Calculated properties

Crystal & Space group & System & Functional & Result & experiment \\
\hline
pyrite-type palladium diselenide & - & (010) facet, 12.5 Å film & LDA & work function 5.05 eV & PdSe2 (puckered pentagonal layered, Pbca): work function 4.88 eV (film, 20 layers, Kelvin probe force microscopy) \\
hexagonal-diamond germanium & - & - & PBEsol & a 4.007 Å; unit cell dimension c 6.600 Å; calculated density 5.258 g cm⁻³; average nearest-neighbor distance 2.457 Å; d_min (non-H atoms only) 2.457 Å & Ge (P63/mmc): a = 3.986, c = 6.577 Å (nanostructure, synchrotron X-ray diffraction); Ge (diamond, Fd-3m): density 5.32 g/cm³ (298 K) \\
SnGe3Se2Te2 & Pm & - & PBE & heat of formation -0.20 eV atom⁻¹ & - \\
KO3RbSn2 & R-3m & neutral K vacancy (V_K), 28-atom cell & LDA & calculated largest gap near E_F 1.091 eV; calculated E_gap (HOMO-LUMO) 0.000 eV & - \\
Bi2GeTe4 & - & 2D form, under +1% of biaxial strain in its plane & PW91 & electron affinity χ 4.34 eV & - \\
cubic magnesium germanide & - & Sn substituting for Ge (Sn_Ge), 1 in 16 & PET-MAD-S 1.6 (machine-learned potential) & substitution energy E_sub 0.44 eV & - \\
BeGePAs & R3m & - & PBE & electronic density of states near the Fermi level (within about 0.4 eV) 0.091 states/eV per atom & - \\
BaMg2 & P63/mmc & (10-10) facet, 5.7 Å film & PBEsol & work function 2.50 eV & - \\
NbSSe3W & P3m1 & neutral Se on the S site (Se_S), 24-atom cell, from the pure elements & r2SCAN+D3(BJ) & energy of formation 0.42 eV & - \\
ordered WSe1.75Te0.25 & P3m1 & Sb substituting for Se (Sb_Se) (site 2 of 7), 1 in 28 & PET-OMat-S+D3(BJ) (machine-learned potential) & substitution energy E_sub 1.61 eV & - \\
tungsten diselenide & - & neutral W vacancy (V_W) in a sheet, 36-atom cell, Se-rich & PBE & energy of formation 3.58 eV & - \\
Ge3SiSn2 & P3m1 & (11-20) facet, 6.3 Å film, hydrogen-capped & LDA & electron affinity χ 3.35 eV & - \\